crystal & symmetry & system & observed & theory & remark & calculated band gap [eV] \\
\hline
CsSrI3 & Cmcm, No. 63 & - & - & DD-RSH-CAM with spin-orbit coupling & - & 5.79 \\
stannite Cu2CdSnSe4 & I-42m, No. 121 & - & band gap 0.89 eV & HSE06 & - & 0.61 \\
CsLuMo2O8 & P-3m1, No. 164 & - & - & DD-r2SCANH with spin-orbit coupling & - & 7.81 \\
alpha-LiErO2 & - & - & - & HSE06 & 4f levels left out & 6.01 \\
RbErO2 & R-3m & - & - & HSE06 & 4f levels left out & 5.12 \\
Ba2NBr & R-3m, No. 166 & - & - & HSE06 & - & 1.96 \\
Ag2CrO2 & P-3m1, No. 164 & - & - & r2SCAN & - & 0.00 \\
KZr3Sb5 & P6/mmm & - & - & r2SCAN & - & 0.00 \\
LaYbO3 & Pnma, No. 62 & - & - & r2SCAN & - & 0.71 \\
Na2CaMgF6 & R3, No. 146 & - & - & r2SCAN0 & - & 10.35 \\
SiCl3 & C2/m, No. 12 & - & - & HSE06 & - & 6.15 \\
MgB2O4 & Pbcn & - & - & PBE0 & - & 7.74 \\
Cs3LuI6 & C2 & - & - & HSE06 & - & 4.79 \\
BiO2 & P42/mnm & - & BiO2 (C2/c): optical gap 2.0 eV (at an unstated temperature) & HSE06 & - & 0.00 \\
HoOs2Si2 & I4/mmm & - & - & PBE & 4f levels left out & 0.00 \\
CdMnS2 & R3m & - & Mn0.5Cd0.5S (alloy): optical gap 2.24 eV (powder, direct-gap plot, (αhν)^2, diffuse reflectance Tauc plot) & r2SCAN & - & 1.93 \\
NbI4Br & I4 & - & - & HSE06 & - & 1.60 \\
CrVF4 & C2/m, No. 12 & - & - & r2SCAN+rVV10 & - & 1.43 \\
KCdP & P63/mmc & - & - & HSE06 & - & 1.11 \\
TiW2Cu2 & P4/nmm, No. 129 & - & - & PBE & - & 0.00 \\
Ba3Sb2 & P-3m1, No. 164 & - & - & r2SCAN+rVV10 & - & 0.40 \\
Ac2ThO4Br2 & I4/mmm, No. 139 & - & - & HSE06 & - & 5.61 \\
CrThF6 & P2/c, No. 13 & - & - & r2SCAN+rVV10 & - & 2.63 \\
K2CoH7 & P42nm, No. 102 & - & - & HSE06 & - & 4.69 \\
RhBiPo & P213, No. 198 & - & - & r2SCAN+rVV10 & - & 0.00 \\
Li2TaAs2 & P-3m1, No. 164 & - & - & r2SCAN & - & 0.00 \\
KMn4AsSe3 & Pm, No. 6 & - & - & HSE06 & - & 1.44 \\
K3OBr & Pm-3m, No. 221 & - & - & HSE06 & - & 2.20 \\
Cs2HgSnPo4 & I-42m, No. 121 & start: r²SCAN & - & GW (G₀W₀@r2SCAN) & - & 1.15 \\
Cs2AgGdCl6 & Fm-3m, No. 225 & - & - & r2SCAN & - & 3.20 \\
PdI2Br2 & Cmmm & - & - & HSE06 & - & 0.00 \\
Hg7O6Cl2 & P-1 & - & - & r2SCAN+rVV10 & - & 1.69 \\